Crystal, Space group, Case, measured, Functional, Remark, Result
Ba2ZrPbO6, Fm-3m, "Rb incorporated on the Ba sublattice (Rb_Ba), 1 in every 8 substituted", -, PBEsol, -, unit-cell edge length a 8.457 Å; average of the 12 shortest interatomic distances from the doping site 3.074 Å; ΔV_atom/V_atom 0.313 %
TaNbN2, P-6m2, -, -, PBE, doubtful: it includes the strain energy of another functional's geometry, ΔH_f -1.2 eV/atom
Ta3CN2, Amm2, "(010) slab, film 9.2 angstroms in thickness", -, PBEsol, -, surface energy per unit area 3.5 J/m²
2H-ZnSe, -, "neutral Cu interstitial defect (Cu_i), selenium-rich, 36 atoms/cell", -, SevenNet-0 (machine-learned potential), -, formation energy 1.2 eV
CsInO2, P6_3/mmc, "neutral O vacancy (V_O), calculated in a cell of 32 atoms", -, PBEsol, -, average nearest-neighbor outward relaxation at the defect site -0.004 Å; greatest distance moved by any host atom 0.046 Å
Hf2Ta3CN4, Cm, -, -, PBEsol, -, ΔH_f -1.3 eV/atom
W3Mo2Si10, Fmmm, -, -, MACE-MPA-0 (machine-learned potential), -, lowest zone-centre optic mode frequency (negative when imaginary) 98.26 1/cm
Fe, Fm-3m, -, Fe (Im-3m): volume 11.78 Å³/atom (diffraction), MEAM (force field), -, volume per atom 12 Å³ per atom